r²SCAN predicts that Nb15C8Sb (Cm) has a volume per atom of 14 A^3/atom. G0W0@r2SCAN (with r2SCAN's spin-orbit coupling added) gives Mg2AsN3 (Cmc21) a calculated min. direct gap (G0W0, incl. SOC) of 4.76 eV and a calculated minimum direct gap minus fundamental gap from G0W0 with spin-orbit coupling of 0.10 eV. r²SCAN predicts that zinc telluride (F-43m) has an ε_elec from r2SCAN of 7.83. When it is measured, the electronic permittivity is 7.28. r²SCAN predicts that the (2 1 0) surface of tin disulfide (Fd-3m) has an ionization potential of 6.0 eV. When SnS2 (P-3m1) is measured, the ionisation energy is 6.44 eV (single crystal, 300 K, slight surface contamination, possible band bending, XPS). r²SCAN gives the (10-11) surface of ErPd3Zn2 (P63/mmc) a surface energy per unit area of 1.4 J/m2. r2SCAN+rVV10 gives Sc3AsTe3 (I4132) a magnetic moment of 0.0 Bohr magnetons per atom. r²SCAN predicts that MgIn2Se2S2 (R-3m) has a formation energy from the elements of -1.0 eV/atom. r2SCAN+U gives FeNi15Si8O32 (C2/m) a volume per atom of 9 A^3/atom. a Pourbaix diagram (r2SCAN, with tabulated energies of ions and oxides) gives RuCo (Pmma) (pH: 1) an aqueous decomposition free energy ΔG_pbx at 0.4 V and pH 1 of 0.98 eV/atom, an atomic fraction lost to dissolution or gas evolution at pH 1 and 0.4 V (excluding O and H) of 50 % and a volume of oxygen-bearing solid decomposition products relative to the original volume at 0.4 V and pH 1 of 0.0. r2SCAN+rVV10 predicts that lanthanum formate (R3m) has an energy of the self-trapped hole level above the valence band maximum of 4.53 eV and a hole self-trapping energy of 1.113 eV. r2SCAN+rVV10 gives the (0001) surface of Sb2SiTe4 (R3m) a surface energy per unit area of 0.2 J/m2. r2SCAN+rVV10 predicts that the (0 0 1) surface of GaKSb4 (Pnma) (remark: from the mean of two faces 1.3 eV apart) has a depth of the conduction band minimum below the vacuum level in semilocal DFT of 3.34 eV and an ionisation energy I at the semilocal level of 3.89 eV. r2SCAN+rVV10 gives the (112) surface of Ca5Si2N6 (C2/c) a surface energy per unit area of 1.4 J/m2. HSE06 predicts that CuAgSe4 (P212121) has a calculated band-gap energy of 0.6 eV. r²SCAN gives the (2 1 1) surface of Sn16Zn15OsAs24N8 (P1) a surface energy per unit area of 0.7 J/m2. r2SCAN+U+rVV10 gives the (1 1 -1) surface of Cu3Cs4F10 (C2/m) a surface energy per unit area of 0.4 J/m2. r²SCAN gives Cd2Ag3Rb (Cmcm) an elastic shear modulus of 16 GPa and an elastic modulus of 42 GPa. HSE06+D3 predicts that BiHoTe3 (R3m) has a formation energy from the elements of -0.9 eV/atom. r²SCAN predicts that Zn3Co2Hf3 (Cmcm) has a calculated band-gap energy of 0.0 eV. r²SCAN gives the (111) surface of Y2Ir2O7 (Fd-3m) a surface energy per unit area of 1.4 J/m2. r²SCAN predicts that the point defect V_Mg[0] in Ag4Mg6Ba (P-6m2) has a change in net spin moment caused by a single vacancy of 0.00 μB. r2SCAN+D4 predicts that AlYC (Cmcm) has a K0 of 109 GPa. r²SCAN gives the (21-30) surface of LaNi2Rh3 (P6/mmm) (no spin) a work function of 3.7 eV. HSE06 gives geikielite (magnesium titanate) a sulfurization energy using H2S of 0.37 eV per H₂S.